How well do first-principles methods describe RhGe4 (P3121)?

Density. Calculations give 7.49 g/cm³ with r2SCAN. Measurements give 7.56 g/cm³ (calculated from X-ray cell).

Band gap. Calculations give 0.00 eV with r2SCAN, 0.00 eV with PBEsol+DMFT, 0.00 eV with optPBE-vdW, 0.00 eV with optB88-vdW, 0.00 eV with BEEF-vdW, 0.00 eV with HSE06, 0.00 eV with PBEsol, 0.00 eV with r2SCAN+rVV10, 0.00 eV with WC, 0.00 eV with LDA and 0.00 eV with HISS. In the lab it is 0 eV (hexagonal, a metal, no gap).

Debye temperature. Calculations give 316.3 K with PET-OMat-S (machine-learned potential), 327.6 K with PBEsol and 345 K with r2SCAN. In the lab it is 340 K (polycrystal, calorimetric, low-temperature specific heat).

Lattice constant c. Calculations give 7.829 Å with r2SCAN. Measurements give 7.808 Å (290 K, X-ray diffraction), 7.803 Å (300 K, X-ray diffraction) and 7.802 Å (hexagonal, synthesised at 2.5 GPa).

Superconducting temperature. Calculations give 2.2 K with r2SCAN, 2.3 K with anisotropic Eliashberg theory in r2SCAN, 2.5 K with r2SCAN, by McMillan's formula, 2.2 K with isotropic Eliashberg theory in r2SCAN and 2.5 K with r2SCAN, by Allen and Dynes formula. In the lab it is 2.5 K (hexagonal).

Lattice constant a. Calculations give 6.217 Å with r2SCAN. In the lab it is 6.191 Å (290 K, X-ray diffraction) and 6.19 Å (hexagonal, synthesised at 2.5 GPa).